DFT results

Q: What does rev-vdW-DF2 give for CuSb₄I₁₁Br₈Cl₂₄ (P1̄)?
A: The mean atomic volume is 33 Å³/atom.

Q: What does r²SCAN give for TiO2 (Pbcn)?
A: The Eb (hydrogenic donor) is 0.8 meV and the static dielectric constant for point-charge screening is 225.1.

Q: What does r²SCAN give for Hf₄N (P3̄m1)?
A: The ΔEf is -0.8 eV atom⁻¹.

Q: What does r²SCAN give for NbSbO₄ (Pnna)?
A: The mean atomic volume is 14 Å³/atom.
In the lab, NbSbO4 (Pna21) shows a volume of 13.47 Å³/atom (diffraction).

Task: estimate the r2SCAN+rVV10 result for GaZn₃S₄Cl (Cmc2₁).
Answer: mean atomic volume 21 Å³/atom

Task: estimate the HSE06 result for BaP₁₀ (Cmc2₁).
Answer: computed band gap Eg 1.9 eV

Task: estimate the r²SCAN result for Cu8SnS6 (Pmn21) (no spin).
Answer: computed band gap Eg 0.6 eV

Task: estimate the r2SCAN+rVV10 result for Lu2HgSe2S2 (C2/m).
Answer: ΔEf -1.6 eV atom⁻¹

Task: estimate the r²SCAN result for the (1̄11) surface of V₄Ba₇KO₁₆TeI (P1).
Answer: E_surf 0.5 J/m²

Q: What does r²SCAN give for VCdAgO₄ (Pnma)?
A: The volumetric mass density is 5.94 g/cm^3, the formation energy ΔEcp relative to the most competing phases is -22 meV/atom and the crystal binding energy relative to isolated atoms is 4.61 eV atom⁻¹.

Q: What does HSE06 give for Mn11ScGe11O33(BO3) (P1)?
A: The computed band gap Eg is 2.8 eV.

Q: What does r²SCAN give for the (150) surface of CuLu (Cmcm)?
A: The E_vac − EF is 3.3 eV.

Task: estimate the r2SCAN+rVV10 result for the (001) surface of Bi₄LaLiO₁₂ (P2₁/m).
Answer: ionization potential (semilocal DFT) 8.18 eV and electron affinity (semilocal DFT) 6.52 eV

Task: estimate the r2SCAN+rVV10 result for In3GaP4 (P-4m2).
Answer: volumetric mass density 4.64 g/cm^3, formation energy ΔEcp relative to the most competing phases 21 meV/atom and crystal binding energy relative to isolated atoms 3.52 eV atom⁻¹

Task: estimate the r²SCAN result for the (100) surface of GaZnLuO₄ (P2₁/c).
Answer: ionisation energy 6.8 eV

Q: What does r²SCAN give for GaMnN₂ (Pna2₁)?
A: The K0 is 172 GPa.

Task: estimate the r2SCAN+rVV10 result for Rb6AlSb3 (P21/m).
Answer: computed band gap Eg 0.7 eV

Q: What does HSE06 give for Ag₂Sr₂SeSF₂ (P4mm)?
A: The computed band gap Eg is 2.1 eV.

Q: What does r²SCAN give for TaZrC₂ (R3̄m)?
A: The mean atomic volume is 12 Å³/atom.

Q: What does r²SCAN give for WNb₆Ta₉Cu₁₆O₄₈ (C2)?
A: The ΔEf is -2.2 eV atom⁻¹.

Task: estimate the r²SCAN result for Sr₂Si₃O₈ (P2₁).
Answer: K0 65 GPa

Q: What does r²SCAN give for BiSrBaLiSe (P6₃mc)?
A: The net magnetization is 0.0 μB/atom.

Task: estimate the r²SCAN result for HfHg (P21/m).
Answer: mean atomic volume 22 Å³/atom

Task: estimate the r²SCAN result for Cs2Ir5O10 (C2/m).
Answer: computed band gap Eg 0.0 eV